crystal  symmetry  case  functional  remark  computed E_gap [eV]  experimental value
F12 Ni1 V2  P-1  ultrathin sheet, 1 layer thick  hybrid DFT (HSE06)  -  3.32  -
Os1 Rh8 Ru1  P2/m  -  r²SCAN+rVV10+SOC  -  0.00  -
Al1 Ge1 La1 O5  C2/c  -  PBEsol+D3  -  3.48  -
Dy1 Ge1 Ti1  -  (001)-cut slab, approximately 8 Å thick, with Lu on the outermost Dy sites  HSEsol  -  0.00  -
Mg5 Pd6 Sn1  P2/m  -  HSE03  -  0.00  -
Mn1 Pt2 Zr1  -  (100)-cut slab, approximately 8 Å thick, with Fe on the outermost Mn sites  DFT-PBEsol  -  0.00  -
BaZrN2  -  (100) film, about 10 Å thick, with Ca for the outermost Ba  vdW-DF3-opt1  -  1.26  -
In  P4132  -  hybrid DFT (HSE06)  -  0.00  In (I4/mmm): band gap = 0 eV (a metal, no gap)
Au5 Ga2 Pb1 Sn1  Cm  -  hybrid DFT (HSE06)  -  0.00  -
Rh1 Ru5  C2/m  (100)-oriented surface, 9.4-Å-thick slab  hybrid DFT (HSE06)  -  0.00  -
Cd1 K1 Na1 S4 Sn1  I-4  (100)-oriented surface, 13.9-Å-thick slab  r²SCAN+rVV10  -  2.33  -
Nb1 Ni8  -  (100)-cut slab, approximately 11 Å thick, {110} in cubic notation  HSEsol  -  0.00  -
Mn1 Ni5  -  (10-10)-cut slab, ~7 Å slab cut parallel to the {11-20} planes of the hexagonal parent structure  PBEsol+DMFT  -  0.00  -
Bi4 Cd3 K4 Sr1  I-42m  -  hybrid DFT (HSE06)  -  0.47  -
ordered Hg0.5Zn0.5S0.25Te0.75  P1  -  hybrid DFT (HSE06)  -  0.71  -
Cd5 O1 S4  I-4m2  (100)-oriented surface, 6.1-Å-thick slab  r²SCAN+D3(BJ)  doubtful: the cells may differ in a second way, such as a distortion that only some of them made, so their differences needn't come from the stated change  1.40  -
As1 Hf3 P1  Cmcm  -  HISS  -  0.00  -
Cu1 Ge4 La2 Pt1  Amm2  (010)-oriented surface, 10.9-Å-thick slab  DFT-PBEsol  -  0.00  -
Ba1 I1 Pb1  R-3m  ultrathin sheet, layer count 2  rev-vdW-DF2  -  0.00  -
Ag1 Cd2 Ga1 Se4  Cm  (010)-oriented surface, 8.4-Å-thick slab  hybrid DFT (HSE06)  -  2.05  bulk Ag1 Cd2 Ga1 Se4 (Pmn21): band gap = 1.7 eV (293 K, optical absorption edge)
Bi1 In1 Se2  R-3m  (10-10)-oriented surface, 6.1-Å-thick slab  HISS+SOC  -  0.70  -
GaSnTe  C2/m  -  TASK  -  0.00  -
Co1 Y3  Pnma  (100)-oriented surface, 6.9-Å-thick slab  hybrid DFT (HSE06)  -  0.00  bulk Co1 Y3 (Pnma): band gap = 0 eV (a metal, no gap)
Sn1 Ti5  -  (100)-cut slab, approximately 8 Å thick, with Nb on the outermost Ti sites  hybrid DFT (HSE06)  -  0.00  -
La2 N4 W1  Fddd  (001)-oriented surface, 6.6-Å-thick slab  hybrid DFT (HSE06)  -  2.18  -
Br1 O4 Rb1  Pnma  (100)-oriented surface, 9.4-Å-thick slab  DFT-PBEsol  -  3.31  -
ordered Ga0.2Al0.8P0.4As0.6  I-4m2  (100)-oriented surface, 7.9-Å-thick slab  r²SCAN+rVV10  -  1.49  -
ordered Mg0.25Hg0.75S0.75Se0.25  R3m  (11-20)-oriented surface, 4.2-Å-thick slab  DFT-PBEsol  -  1.60  -
Ni8 Te1  I4/mmm  -  DFT (r2SCAN)  -  0.00  -
I1 O1 Rb3  P63/mmc  (11-20)-oriented surface, 11.6-Å-thick slab  DFT (r2SCAN)  -  0.75  -
Ca1 Ir1 La2  R-3m  (11-20)-oriented surface, 8.3-Å-thick slab  HSE12+SOC  -  0.00  -
Ca1 Cu1 Y2  P4/mmm  (110)-oriented surface, 12.4-Å-thick slab  HSEsol+SOC  -  0.00  -